Calculated properties

Formula; Space group; Functional; Remark; Result; measured
BiSbOS₂; P2₁/m, no. 11; r2SCAN+rVV10; -; formation energy -0.74 eV/atom; -
SrY₂Te₂Br₄; C2/m, no. 12; r2SCAN; -; volume 37.7 Å³/atom; -
ZrAl₃SiC₄; P3m1, no. 156; r2SCAN; -; volume 11.4 Å³/atom; -
SiSeS; I2₁2₁2₁, no. 24; HSE06; -; "calculated least direct gap 3.56 eV; density 3.12 g/cm³; energy above competing phases 54 meV/atom"; SiSeS (phase not stated): density = 2.67 g/cm³ (orthorhombic, shock-synthesised, X-ray density)
NiP₄; Pc, no. 7; r2SCAN; -; net magnetic moment 0.00 μB/atom; -
Ta₂BP; P6₃/mmc, no. 194; r2SCAN; -; formation energy -0.93 eV/atom; -
Th₃Rh₂SnSb₂; P3m1, no. 156; r2SCAN; -; "shear modulus 41 GPa; Young's modulus 108 GPa"; -
LiBeBO₃; P1̄, no. 2; r2SCAN; -; static dielectric constant 5.8; -
Rb₂Sr₂W₃O₁₂; R3̄, no. 148; r2SCAN; -; "electronic permittivity 4.66; lowest optical vibration at Γ 33 cm⁻¹; highest vibration at Γ, with the longitudinal shift 915 cm⁻¹"; -
ScHfAsTe₂; R3m, no. 160; r2SCAN; -; resistivity at 300 K of a square wire 8 nm wide in r2SCAN 93.7 μΩ cm; -
KNaV₂O₆; C2/c, no. 15; r2SCAN; -; net magnetic moment 0.00 μB/atom; -
Cs₂(NO₃)Cl; Cm, no. 8; r2SCAN; -; calculated band gap 3.89 eV; -
ZnTi(BO₃)₂; R3̄, no. 148; r2SCAN; -; calculated band gap 3.07 eV; -
BaHf(BO₃)₂; R3̄, no. 148; r2SCAN+rVV10; -; formation energy -3.25 eV/atom; -
NaLi2Cu2S3; P-3m1; r2SCAN+rVV10; -; net magnetic moment 0.00 μB/atom; -
ZrCuBi; F-43m; PBE; -; net magnetic moment 0.00 μB/atom; -
demicheleite-(I) (BiSI); Pnma; r2SCAN+rVV10; -; "density 6.59 g/cm³; energy above competing phases -21 meV/atom; cohesive energy 2.86 eV/atom"; density = 6.87 g/cm³ (298 K, X-ray)
K₂S₂; P6̄2m, no. 189; an independent-particle absorption spectrum (r2SCAN+rVV10, shifted to HSE06's gap); -; "birefringence at 589 nm 0.290; refractive index at 589 nm 1.84; calculated height of the onset of absorption above the band gap 1.55 eV"; -
GeS₂; Pnma, no. 62; r2SCAN; -; formation energy -0.36 eV/atom; GeS2 (phase not stated): formation enthalpy = -125.4 kJ/mol (298 K)
Zr₂CSb; P6₃/mmc, no. 194; a learned potential, quasi-harmonic to first order, on a structure that the potential relaxed and DFT didn't; -; thermal expansion along c at 300 K by a learned potential 9.9 10⁻⁶/K; -
CaIn₄I₆; P4/mnc, no. 128; r2SCAN+rVV10; -; "change of the mean refractive index with pressure 142.24 10⁻³ per GPa; largest stress-optic coefficient 93.9 per TPa; largest acousto-optic figure of merit for longitudinal sound 896.67 10⁻¹⁵ s³/kg; largest Brillouin figure n⁷p²/ρv 5326.1 10⁻⁹ m² s/kg"; -
Cs₂LiVO₄; Cmc2₁, no. 36; DD-r2SCANH with spin-orbit coupling; -; calculated band gap 7.52 eV; band gap = 3.7 eV (orthorhombic Cmc21, powder, UV-vis-NIR diffuse reflectance)
HoTaO₄; P2/c, no. 13; r2SCAN; without LO-TO splitting; highest zone-center phonon frequency 819 cm-1; -
Na₂BeSiTe₄; I4̄2m, no. 121; r2SCAN+rVV10; -; volume 26.7 Å³/atom; -
γ-NH₄I; -; r2SCAN+D4; -; formation energy -0.49 eV/atom; NH4I (Fm-3m): formation enthalpy = -49.3 kcal/mol
Cs₂CuCl₇; I4/mmm, no. 139; r2SCAN; -; least direct gap in r2SCAN, from whose bands the model starts 0.96 eV; -
AuCl; Cmme, no. 67; HSE06; -; calculated least direct gap 3.02 eV; -
grumiplucite (Bi₂HgS₄); C2/m, no. 12; HSE06 with spin-orbit coupling; -; calculated band gap 1.35 eV; band gap = 1.41 eV (powder, diffuse reflectance)
nevskite (BiSe); P-3m1; r2SCAN+rVV10; -; formation energy -0.36 eV/atom; formation enthalpy = -48.1 kJ/mol (298.15 K, direct synthesis calorimetry)
NaPH₂Se₄; Fdd2, no. 43; DD-r2SCANH with spin-orbit coupling; -; excess of the least direct gap over the band gap by DD-r2SCANH 0.11 eV; -
AgI; Cm, no. 8; r2SCAN; -; formation energy -0.28 eV/atom; AgI (phase not stated): formation enthalpy = -61.84 kJ/mol (298 K)
FeNiP4; P21; HSE06; -; calculated band gap 1.02 eV; -